Calculated properties

Task: estimate the r²SCAN result for monoclinic TaTiW2 (P2/m, no. 10).
Answer: energy of formation -0.02 eV/atom

Q: What does r²SCAN give for trigonal Co2SiGe2 (P-3m1, no. 164) (in the unit cell of Co2GaGe2)?
A: The mean distance to the nearest neighbour is 2.362 Å and the mean distance from the Si site to its 6 nearest neighbours is 2.437 Å.

Task: estimate the PBEsol result for tetragonal Pt8B3C (P422, no. 89) (in the unit cell of Fe8B3C).
Answer: lowest optical phonon at the zone centre (negative if imaginary) -157.2 cm⁻¹

Q: What does rVV10 give for WMo2O8 (P-3m1)?
A: The elastic constant C33 is 26.44 GPa, the elastic constant C44 is 13.04 GPa and the Poisson's ratio (Hill average) is 0.362.

Q: What does PBEsol give for V2GaC (R3m)?
A: The bulk modulus is 190 GPa.

Q: What does MACE-MPA-0 (machine-learned potential) give for monoclinic Cd6Te5Se (Cm, no. 8)?
A: The volume is 35.6 Å³/atom.

Q: What does HSE06 give for rhombohedral KNbO3 (R3m) (+2.4% biaxial strain in the (11-20) plane, other dimensions held)?
A: The computed smallest direct gap is 4.837 eV.

Q: What does PET-OMat-S (machine-learned potential) give for tetragonal BaMg6In2 (P4/mmm, no. 123)?
A: The bulk modulus is 32 GPa.

Q: What does HSE06 give for cubic Y6InBiO2 (Fm-3m, no. 225) (+0.5% strain applied along the [110] axis)?
A: The volume is 21.8 Å³/atom.

Task: estimate the LDA result for monoclinic Pb2TeSe4S2 (C2, no. 5) (remark: without LO-TO splitting).
Answer: top optical phonon 226 cm-1

Task: estimate the r²SCAN result for orthorhombic Li3Ti3Ir3SnSi2 (Imm2, no. 44) (remark: doubtful).
Answer: mean electron mass 0.77 m_e

Task: estimate the PBEsol result for trigonal KPtO6I (P312, no. 149) (ε_biax = -0.75% in the (11-20) plane).
Answer: computed smallest direct gap 2.150 eV

Q: What does r²SCAN give for Rb2CrBr4 (I4/mmm)?
A: The lowest optical phonon at the zone centre (negative if imaginary) is 48.43 cm⁻¹.

Q: What does r²SCAN give for NaIrS2 (R-3m)?
A: The mean electron mass is 0.39 m_e.

Q: What does r²SCAN give for orthorhombic WMoRu3Ir3 (Amm2, no. 38)?
A: The density of states within about 0.2 eV of the Fermi level is 0.489 states/eV per atom.

Task: estimate the LDA result for Al2PSb (R3m) (at 2 GPa).
Answer: computed band gap 0.25 eV

Measurements on unstrained CdO (rocksalt, Fm-3m) find a highest zone-centre phonon of 262 cm⁻¹ (infrared measurements).
Task: estimate the r²SCAN result for cubic cadmium(II) oxide (Fm-3m, no. 225) (ε_biax = +2.4% in the (001) plane) (remark: without LO-TO splitting).
Answer: top optical phonon 329 cm-1

Q: What does LDA give for La2NiCu3 (Pmm2)?
A: The energy of formation is -0.19 eV/atom.

Task: estimate the rVV10 result for trigonal TiSn3S3Se5 (P3m1, no. 156) (+1.6% strain applied along the [1-100] axis).
Answer: lattice constant a 3.830 Å, lattice constant c 23.81 Å, density 4.960 g/cm³, mean distance to the nearest neighbour 2.641 Å, shortest distance from S to its first shell of neighbours 2.433 Å and longest distance from S to its first shell of neighbours 2.678 Å

Q: What does r²SCAN give for monoclinic VWGe2Si2 (C2/m, no. 12) (in the unit cell of TaWGe2Si2)?
A: The phonon-limited resistivity at 300 K is 22.0 μΩ cm.

Q: What does PBEsol give for cubic Ba2TiGeO6 (Fm-3m, no. 225)?
A: The mean electron mass is 0.47 m_e.

Task: estimate the r²SCAN result for orthorhombic calcium dioxide (Pna21, no. 33) (ε_biax = -3% in the (001) plane).
Answer: static permittivity 8.8

Task: estimate the PBEsol result for tetragonal HfW2VC4 (P4/mmm, no. 123).
Answer: elastic constant C33 746.6 GPa, elastic constant C44 177.1 GPa, Poisson's ratio (Hill average) 0.235, longitudinal speed of sound in a polycrystal 6.935 km/s, transverse speed of sound in a polycrystal 4.082 km/s and elastic Debye temperature 618.3 K

Task: estimate the r²SCAN result for Ba2Pt2RhAuB4 (C222).
Answer: energy of formation -0.30 eV/atom

Q: What does rev-vdW-DF2 give for rhombohedral HfPt2S6 (R-3, no. 148)?
A: The energy of formation is -0.89 eV/atom.

Q: What does HSE06 give for monoclinic La6Sb3Se2S (C2/m, no. 12) (-3% strain applied along the [010] axis)?
A: The density of states within about 0.4 eV of the Fermi level is 0.341 states/eV per atom, the energy relative to the unstrained cell is 15.38 meV/atom and the uniaxial stress, positive in tension is -5.599 GPa.

Q: What does PET-OMat-S+D3(BJ) (machine-learned potential) give for orthorhombic TeSe3O8 (Ama2, no. 40) (-2% strain applied along the [010] axis) (remark: without LO-TO splitting)?
A: The top optical phonon is 861 cm-1.

As measured, MoSi2 (I4/mmm) has a Young's modulus of 407 GPa (ceramic, 5% porosity). As measured, MoSi2 (tetragonal, I4/mmm) has a shear modulus of 166.5 GPa (sample density 6.041 g/cm3, about 97% dense).
Task: estimate the r²SCAN result for β-moly disilicide.
Answer: shear modulus (Hill average) 164.4 GPa, Young's modulus (Hill average) 395.6 GPa, elastic constant C11 440.7 GPa, elastic constant C12 76.27 GPa and elastic constant C13 130.2 GPa

Task: estimate the r²SCAN result for Ti2Pt2GePb (R3m) (remark: doubtful).
Answer: static permittivity 25.4

Task: estimate the HSEsol result for tetragonal RhPd3Zn4 (P4/mmm, no. 123).
Answer: bulk modulus 176 GPa

When unstrained LiNbO3 (R3c) is measured, the smallest direct gap is 4.12 eV (optical absorption).
Task: estimate the HSE06 result for ferroelectric LiNbO3 (R3c) (+1% biaxial strain in the (11-20) plane).
Answer: computed smallest direct gap 5.101 eV, energy relative to the unstrained cell 1.605 meV/atom and mean in-plane stress, positive in tension 2.411 GPa

Q: What does r²SCAN give for YGa2AlN4 (I-4) (on the lattice of ScGa2AlN4)?
A: The static permittivity is 10.3.